First-principles data

formula & symmetry & case & experiment & functional & result \\
\hline
C26H18Se2 & P-1, no. 2 & under 2 GPa & C26H18Se2 (P-1) at ambient pressure: volume = 11.06 Å³/atom (292 K, diffraction) & r²SCAN+D3(BJ) & volume 9 Å³ per atom \\
L10 MnPd & - & - & - & PBEsol & formation energy -0.2 eV per atom \\